DFT results

[r2SCAN] triclinic NaMn2Si3O9 (space group #2): largest on-site spin moment = 4.230 μ_B
[LDA] trigonal V3S4Se2 (space group #164), +1.5% strain along [11-20], no Poisson relaxation: largest on-site spin moment = 0.046 μ_B
[PBE] trigonal Ce2YLuO6 (space group #156): largest on-site spin moment = 0.833 μ_B
[PBEsol] trigonal HgMnSSe (space group #156) (remark: not the ground state): largest on-site spin moment = 4.250 μ_B
[r2SCAN] orthorhombic Mg2Mo2FeO8 (space group #64): largest on-site spin moment = 3.670 μ_B
[r2SCAN] hexagonal manganese monotelluride (space group #194), (0001) in-plane biaxial strain of +1%: largest on-site spin moment = 4.123 μ_B; vs experiment: MnTe (P63/mmc): ordered moment 4.62 μB (for Mn, at 2 K, by neutron diffraction, on a single crystal)
[PBE+U] orthorhombic Ba4Sc2Fe2O9 (space group #69): largest on-site spin moment = 3.620 μ_B
[optB88-vdW] orthorhombic MnNi (space group #38), +3% strain along [010], no Poisson relaxation: largest on-site spin moment = 2.560 μ_B, strain energy Es = 4.644 meV per atom, uniaxial stress σ (positive in tension) = 3.468 GPa
[MS2] rhombohedral NiMn2SnO6 (space group #146), +3% equibiaxial strain in (0001), other strain components zero: largest on-site spin moment = 4.139 μ_B
[PBEsol] pyrophanite (manganese metatitanate), (0001) in-plane biaxial strain of -1.5%: largest on-site spin moment = 4.193 μ_B, mean in-plane stress σ∥ (positive = tensile) = -5.225 GPa; vs experiment: unstrained MnTiO3 (trigonal, R-3): ordered moment 4.55 μB (for Mn, 4.2 K)
[PBE+U] monoclinic KLa2VO6 (space group #12): largest on-site spin moment = 0.000 μ_B
[PBEsol] cubic potassium trifluoromanganate (space group #221), cell parameters taken from KCuF3: largest on-site spin moment = 4.435 μ_B; vs experiment: unstrained KMnF3 (perovskite, Pm-3m): ordered moment 5 μB (for Mn)